Simulation summary

| Compound | Symmetry | System | Functional | Remark | Volume [Å³/atom] | observed |
|---|---|---|---|---|---|---|
| LaYO3 | P3m1 | -2.25% uniaxial strain along [1-100] | MACE-MPA-0 (machine-learned potential) | - | 15.3 | - |
| YFe6Ga6 | Immm | - | PET-OMat-S (machine-learned potential) | - | 14.3 | - |
| Ba2LaNbO6 | C2/m, No. 12 | (001) in-plane biaxial strain of -3.6% | r2SCAN | - | 15.6 | unstrained Ba2LaNbO6 (C2/m): volume = 15.61 Å³/atom (300 K, diffraction) |
| B2 nickel monoaluminide | Pm-3m, No. 221 | - | PET-MAD-S 1.6 (machine-learned potential) | - | 11.7 | volume = 11.96 Å³/atom (diffraction) |
| AgCdCu | Imma, No. 74 | (010) in-plane biaxial strain of +1% | PBEsol | - | 16.5 | - |
| GePt2 | P63/mmc, No. 194 | pressurized to 4.5 GPa | PBEsol | - | 14.9 | - |
| α-tellurium(IV) oxide | - | uniaxial strain ε = -3.6% along [110] | WC | - | 13.9 | unstrained TeO2 (P41212): volume = 14.70 Å³/atom (diffraction) |
| Ruddlesden–Popper O10Sr4Ti3 | - | - | PBE | - | 12.9 | - |
| bismuth oxyselenide | I4/mmm, No. 139 | uniaxial strain ε = +0.75% along [001] | PET-OMat-S (machine-learned potential) | - | 19.2 | unstrained Bi2O2Se (I4/mmm): volume = 18.49 Å³/atom (diffraction) |
| B11 TiAg | P4/nmm | +1.5% uniaxial strain along [100] | LDA | - | 16.1 | unstrained TiAg (P4/mmm): volume = 17.17 Å³/atom (diffraction) |
| CaMg2Sb2 | P-3m1 | - | PBEsol | - | 27.7 | volume = 28.51 Å³/atom (diffraction) |
| Ba2O5Sn2Te | I422, No. 97 | pressurized to 2 GPa | PBEsol | - | 17.3 | - |
| silicon(IV) oxide | P212121, No. 19 | - | PBEsol | - | 14.9 | volume = 15.57 Å³/atom (diffraction) |
| NaLi3V2F12 | P1 | - | PBE+U | - | 12.1 | - |
| H4Pt | I41md, No. 109 | (001) in-plane biaxial strain of -2% | PBEsol | - | 7.7 | - |
| simple cubic elemental bismuth | - | - | AM05 | - | 33.6 | Bi (R-3m): volume = 35.38 Å³/atom (diffraction) |
| hcp aluminium | - | - | PBEsol | - | 16.4 | Al (Fm-3m): volume = 16.60 Å³/atom (diffraction) |
| MoNiP2 | P63/mmc, No. 194 | uniaxial strain ε = +1.2% along [0001] | MACE-MPA-0 (machine-learned potential) | - | 13.4 | - |
| GeSi13 | R3m, No. 160 | (0001) in-plane biaxial strain of +1.2% | PET-OMat-S (machine-learned potential) | - | 21.0 | - |
| GaN6Sc5 | C2/m, No. 12 | - | r2SCAN | - | 11.1 | - |
| CrMo2P4Ta | Pmm2, No. 25 | - | PET-OMat-S (machine-learned potential) | - | 14.3 | - |
| BiFeMnO6Sr | R3, No. 146 | - | PBE | - | 12.1 | - |
| MoS4W | P-6m2, No. 187 | - | GFN1-xTB (tight binding) | doubtful: it relaxed to a cell whose proportions differ from the given one's by over 8% | 17.3 | - |
| potassium fluoride | Fm-3m, No. 225 | (001) in-plane biaxial strain of +2.4% | PBEsol+D3(BJ) | - | 18.6 | unstrained KF (Fm-3m): volume = 19.11 Å³/atom (diffraction) |
| Au2InSbSn2 | P-4m2, No. 115 | - | MACE-MPA-0 (machine-learned potential) | - | 26.1 | - |
| Cd2Mg2SeTe3 | C2, No. 5 | (001) in-plane biaxial strain of -1% | PET-MAD-S 1.6 (machine-learned potential) | - | 32.3 | - |
| MgO2Zn | Cm, No. 8 | - | PBE | - | 12.3 | - |
| B3InP4 | P-43m, No. 215 | - | SCAN | - | 14.7 | - |
| tantalum monophosphide | P-6m2, No. 187 | - | r2SCAN | - | 15.8 | - |
| dipotassium tritelluride | Pnma, No. 62 | - | PET-OMAD-S (machine-learned potential) | doubtful | 35.6 | volume = 38.32 Å³/atom (diffraction) |
| wurtzite boron monophosphide | - | - | PBEsol | - | 11.6 | BP (F-43m): volume = 11.68 Å³/atom (diffraction) |
| OSSn | P213, No. 198 | - | PBE | - | 16.3 | - |